Simulation summary

calcium tantalum nitride CaTaN2 (R-3m) by DFT (PBEsol) => θD from elastic constants 610.6 K
Cu2ZnIn2Se5 (Cm) by HSE06 hybrid DFT => hole effective mass (harmonic mean over directions) 0.294 m_e
Pt3Rh (Pm-3m), at 6 GPa by DFT-LDA (remark: without LO-TO splitting) => top zone-centre optical mode 229 cm^-1
yttrium aluminum oxide YAlO3 (P21/m) by HSE06 hybrid DFT => theoretical min. direct gap 6.213 eV
Ba2SCl2 (P-3m1) by rVV10 => bulk modulus K 37 GPa
Ir-Rh-Cu compound Ir2Rh2Cu (Cm) by AM05 => density of states within about 0.2 eV of the Fermi energy 1.003 states/eV per atom
ordered Mg0.25Zn0.75Te (P-43m) by HSE06 hybrid DFT => theoretical VBM–CBM gap 2.3 eV; vs expt.: Mg0.25Zn0.75Te (alloy, F-43m): band gap = 2.4 eV (UV-vis-NIR transmittance)
ordered Sc0.375In0.375Ga0.25N (P2/m) by r²SCAN+D3(BJ)+SOC => cell volume per atom 11 Å³/atom
Ag6TeO6 (R-3) by r2SCAN meta-GGA (remark: without LO-TO splitting) => top zone-centre optical mode 633 cm^-1
CsTlHfF6 (P312) by vdW-DF3-opt2 => formation energy per atom -3.3 eV atom⁻¹
ordered MgSi0.5Ge0.5Se3 (R3) by HSE06 hybrid DFT => formation energy per atom -0.6 eV atom⁻¹
Ge3Si11 (R3m) by DFT (PBEsol) => formation energy per atom 0.0 eV atom⁻¹
LuAgSn (P63mc) by DFT (PBEsol) => phonon-limited basal-plane resistivity at 300 K 17.67 uOhm cm, c-axis resistivity due to electron-phonon scattering at 300 K 50.99 uOhm cm, dimensionless electron–phonon coupling λel-ph 0.108, electronic mean free path at T = 300 K 23.01 nm
La-Au-In compound La3AuIn2 (P4/mmm) by vdW-DF2 => cell volume per atom 32 Å³/atom
ordered SnSe0.2Te0.8 (R-3m) by SevenNet-0 (machine-learned potential) => cell volume per atom 32 Å³/atom
Au-Cu-In compound Au2Cu2In (C2/m) by HSE06 hybrid DFT => theoretical VBM–CBM gap 0.0 eV
niobium silicide Nb2Si (P63/mmc), fixed Hf2Si cell by r2SCAN meta-GGA => theoretical VBM–CBM gap 0.0 eV
BeAg2SiTe4 (I-4) by r2SCAN meta-GGA => theoretical VBM–CBM gap 1.3 eV
Sr2Lu2Cu2Se3S3 (Cm) by HSE03 => bulk modulus K 55 GPa
TaS2IBr (P-1) by r²SCAN+D3(BJ)-ATM => theoretical min. direct gap 1.672 eV
Ga3AlPAs3 (Pmm2), -1.5% uniaxial strain along [010] by PET-OMat-S (machine-learned potential) => elastic strain energy 1.731 meV/atom, uniaxial tensile stress (negative in compression) -1.636 GPa
palladium aluminum telluride PdAlTe4 (C2/m) by r2SCAN meta-GGA => density of states within about 0.2 eV of the Fermi energy 0.443 states/eV per atom
Al4PAs2Sb (Pmm2) by PET-OMAD-S (machine-learned potential) => bulk modulus K 66 GPa
ordered VMo0.75W0.25 (Fmmm) by r2SCAN meta-GGA => lowest zone-centre optic mode frequency (negative when imaginary) 155.6 cm^-1
CuAcTeO6 (P312) by DFT (PBEsol) => cell volume per atom 14 Å³/atom
L12 Pd3Pt by DFT (PBEsol) => room-temperature resistivity 9 uOhm cm
α-Sn (Fd-3m), +0.5% biaxial strain in the (110) plane by GFN1-xTB (tight binding) => lowest zone-centre optic mode frequency (negative when imaginary) 211.6 cm^-1
1T-PdSe2 (P-3m1), under an applied pressure of 10 GPa by DFT (PBEsol) => theoretical VBM–CBM gap 0.0 eV; vs expt.: PdSe2 (layered pentagonal, Pbca) at ambient pressure: band gap = 0.49 eV (300 K, photoconductor spectral response)
Zn-Al compound ZnAl3 (I4/mmm) by r2SCAN meta-GGA => θD from elastic constants 396.6 K
HfRb2Cl2I4 (C2/m), -0.5% axial strain in the [100] direction by HSE06 hybrid DFT => cell volume per atom 41 Å³/atom
Ba3BN3 (P4/mmm) by r2SCAN meta-GGA => cell volume per atom 21 Å³/atom
VMg4SbAs6 (Cm) by r2SCAN meta-GGA => formation energy per atom -0.4 eV atom⁻¹